Computed values

At the DFT (PBE) level, In_Ag in NiAg (space group R-3m) (substitution level 1/16) shows a lattice constant a of 2.752 Å, a lattice constant c of 13.16 Å, a mean distance from the doped site to its 12 nearest neighbours of 2.741 Å and a change in volume per atom of 0.517 %.
At the DFT (PBEsol) level, Si_Al (site 3 of 5) in GaAl5N6 (space group P3m1) (5% Si doping) shows a lattice constant a of 3.126 Å, a lattice constant c of 15.08 Å, a mean distance from the doped site to its 4 nearest neighbours of 1.787 Å and a change in volume per atom of 0.069 %.
At the DFT (PBE) level, Pb_Ti in a sheet of titanous chloride (substitution level 1/8) shows a lattice constant a of 6.318 Å, a height between the outermost atoms of 2.933 Å, a mean distance from the doped site to its 6 nearest neighbours of 2.839 Å and a change in area per atom of 6.071 %.
According to DFT (PBEsol), Au3In2Ga4 (space group P-3m1) has a lattice constant a of 4.431 Å, a lattice constant c of 10.78 Å, a density of 9.959 g/cm³, a mean distance to the nearest neighbour of 2.656 Å and a shortest distance between two atoms of 2.618 Å.
According to PBE+D3(BJ), I substituting for S in 2H-MoS2 (space group P63/mmc) (6.25% I) has a lattice constant a of 3.164 Å, a lattice constant c of 12.35 Å, a mean distance from the doped site to its 3 nearest neighbours of 2.787 Å and a change in volume per atom of 3.365 %.
According to DFT (PBE), BaSrF4 (space group R-3m) has a lattice constant a of 4.304 Å, a lattice constant c of 21.02 Å, a density of 4.447 g/cm³, a mean distance to the nearest neighbour of 2.574 Å and a shortest distance between two atoms of 2.522 Å.
According to DFT-LDA, Hf3Zr3C2N2 (space group P1) has a lattice constant a of 3.233 Å, a lattice constant b of 5.617 Å and a lattice constant c of 7.991 Å.
According to DFT (r2SCAN), Al2PAs (space group Pm) has a lattice constant a of 6.829 Å, a lattice constant b of 3.943 Å and a lattice constant c of 9.661 Å.
At the DFT (PBE) level, O_N (site 4 of 4) in Ga2AlN2P (space group P3m1) (substitution level 1/12) shows a lattice constant a of 3.422 Å, a lattice constant c of 16.89 Å, a mean distance from the doped site to its 4 nearest neighbours of 2.107 Å and a change in volume per atom of 1.292 %.
Experiment gives MoCl3 (C2/m) a = 6.112, b = 9.782, c = 6.315 Å (300 K, powder X-ray diffraction, on the paper's own axes) and a density of 3.74 g/cm³ (α). According to rev-vdW-DF2, α-MoCl3 (space group C2/m) has a lattice constant a of 6.089 Å, a lattice constant b of 9.620 Å, a lattice constant c of 6.306 Å, a density of 3.801 g/cm³, a mean distance to the nearest neighbour of 2.401 Å and a β of the conventional cell of 106.9 °.
According to DFT (PBE), TiSnS4 (space group Imma) has a lattice constant a of 6.971 Å, a lattice constant b of 7.444 Å and a lattice constant c of 10.38 Å.
According to DFT (PBE), In substituting for Si in GeSi2N4 (space group I-42d) (12.5% In) has a lattice constant a of 6.702 Å, a lattice constant c of 6.760 Å, a mean distance from the doped site to its 4 nearest neighbours of 2.088 Å and a change in volume per atom of 4.842 %.
According to DFT (r2SCAN), S substituting for Bi in cubic Li3Bi (space group Fm-3m) (1 in 8) has a lattice constant a of 6.651 Å, a mean distance from the doped site to its 8 nearest neighbours of 2.722 Å and a change in volume per atom of -2.221 %.
At the DFT (PBEsol) level, As_Te (site 5 of 5) in Cd4ZnTe5 (space group Cm) (substitution level 1/15) shows a lattice constant a of 7.808 Å, a lattice constant b of 4.511 Å, a lattice constant c of 18.60 Å, a mean distance from the doped site to its 4 nearest neighbours of 2.530 Å and a change in volume per atom of -1.619 %.
When Bi2Se3 (tetradymite, R-3m) is measured, the density is 7.51 g/cm³. According to PBE+D3(BJ), bismuth triselenide (space group C2/m) has a lattice constant a of 7.178 Å, a lattice constant b of 4.143 Å, a lattice constant c of 9.787 Å, a density of 7.704 g/cm³, a mean distance to the nearest neighbour of 2.904 Å and a mean distance from Se to its 3 nearest neighbours of 2.931 Å.
According to DFT (PBE), MgZn2O3 (space group Cmc21) has a lattice constant a of 3.296 Å, a lattice constant b of 17.03 Å, a lattice constant c of 5.250 Å, a density of 4.578 g/cm³, a mean distance to the nearest neighbour of 1.992 Å and a shortest distance between two atoms of 1.981 Å.
According to DFT (PBE), Fe_Rh in RhCuAl2 (space group P4/mmm) (12.5% Fe doping) has a lattice constant a of 2.993 Å, a lattice constant c of 6.008 Å, a mean distance from the doped site to its 8 nearest neighbours of 2.539 Å and a change in volume per atom of -0.832 %.
According to rev-vdW-DF2, Sb_Te in WMoSe2Te2 (space group P-6m2) (12.5% Sb doping) has a lattice constant a of 3.389 Å, a lattice constant c of 13.67 Å, a mean distance from the doped site to its 3 nearest neighbours of 2.796 Å and a change in volume per atom of -0.828 %.
According to DFT (PBEsol), ScTiC2 (space group R-3m) has a lattice constant a of 3.136 Å and a lattice constant c of 15.57 Å.
At the DFT-LDA level, Cu2GaAlSe4 (space group I-4) shows a lattice constant a of 5.507 Å and a lattice constant c of 10.93 Å.
At the DFT (PBEsol) level, Bi_Ta in TiTaO4 (space group Cmmm) (doped at 1 in 4, biaxially strained by -1% in the (100) plane (tetragonal {110})) shows a lattice constant a of 6.776 Å, a lattice constant b of 6.680 Å, a lattice constant c of 2.954 Å, a mean distance from the doped site to its 6 nearest neighbours of 2.230 Å and a change in volume per atom of 2.009 %.
At the DFT (PBEsol) level, Ge substituting for Al in alpha-LiAlO2 (space group R-3m) (under +1% of biaxial strain in the (0001) plane ({111} on the underlying cubic axes), 1 in 13) shows a lattice constant a of 2.831 Å, a lattice constant c of 14.23 Å, a mean distance from the doped site to its 6 nearest neighbours of 2.056 Å and a change in volume per atom of 0.590 %.
According to DFT (r2SCAN), P_C in Sr2Sc2CAs2 (space group P-6m2) (substitution level 1/4) has a lattice constant a of 4.116 Å, a lattice constant c of 12.72 Å, a mean distance from the doped site to its 3 nearest neighbours of 2.660 Å and a change in volume per atom of 3.966 %.
According to DFT (PBE), Cd5Se2Te3 (space group Cm) has a lattice constant a of 7.882 Å, a lattice constant b of 4.551 Å and a lattice constant c of 18.73 Å.
At the PBE+D3(BJ) level, Zn_In in InGa3Te4 (space group P3m1) (substitution level 1/4) shows a lattice constant a of 4.127 Å, a lattice constant c of 16.57 Å, a mean distance from the doped site to its 4 nearest neighbours of 2.584 Å and a change in volume per atom of -1.828 %.
According to DFT (PBEsol), Sc_Sr in SrCdF4 (space group R-3m) (substitution level 1/4) has a lattice constant a of 3.902 Å, a lattice constant c of 19.30 Å, a mean distance from the doped site to its 8 nearest neighbours of 2.170 Å and a change in volume per atom of -1.898 %.
According to DFT (PBE), N_O (site 2 of 2) in GeSiO4 (space group C2221) (12.5% N doping) has a lattice constant a of 7.258 Å, a lattice constant b of 7.279 Å, a lattice constant c of 7.063 Å, a mean distance from the doped site to its 2 nearest neighbours of 1.783 Å and a change in volume per atom of 1.604 %.
Measurements on Ta3AlC2 (P63/mmc) find a = 3.1, c = 19.2 Å (293 K, diffraction). At the DFT (PBE) level, Ta3AlC2 MAX phase shows a lattice constant a of 3.100 Å and a lattice constant c of 19.26 Å.
At the DFT (PBE) level, Pt4GeSi3 (space group Pm) shows a lattice constant a of 5.707 Å, a lattice constant b of 3.657 Å and a lattice constant c of 6.044 Å.
In experiments on SiC (R3m), a = 3.073, c = 52.78 Å (21R (ccchcch stacking), hexagonal axes). At the DFT (PBE) level, 24R-carborundum shows a lattice constant a of 3.095 Å and a lattice constant c of 60.73 Å.
According to DFT (PBE), F_O (next to 2 Al) in scandium orthoaluminate (space group R32) (16.7% F doping) has a lattice constant a of 5.238 Å, a lattice constant c of 13.54 Å, a mean distance from the doped site to its 2 nearest neighbours of 2.088 Å and a change in volume per atom of 3.818 %.
At the DFT (PBE) level, SnGeO4 (space group Cmmm) shows a lattice constant a of 6.528 Å, a lattice constant b of 6.645 Å and a lattice constant c of 3.086 Å.